DFT results

[PBE] SrCu2B2O6 [I4/mcm], +3% biaxial strain in the (100) plane, other dimensions held (remark: not the ground state): mean distance to the closest neighbouring atom = 1.613 Å, shortest center-to-vertex distance in the Cu coordination polyhedron = 1.954 Å, largest Cu–ligand distance in the first coordination shell = 2.013 Å
[PBE] Hf2TiSnO8 [P-42m]: density = 8.205 g/cm^3, mean distance to the closest neighbouring atom = 1.984 Å, unit-cell edge length a = 5.140 Å, lattice parameter c = 4.991 Å, mean bond length between the Sn site and its 8 nearest neighbours = 2.264 Å
[revTPSS] C15 CaAl2 [Fd-3m]: cell volume per atom = 21.1 Å3/atom; vs experiment: volume = 21.49 Å³/atom (diffraction)
[MACE-MPA-0 (machine-learned potential)] SnHfSi2O8 [I-4m2, #119], ε_biax = +1% in the (110) plane: energy difference ΔE with respect to the unstrained lattice = 2.114 meV/atom, average in-plane stress (tensile positive) = 3.064 GPa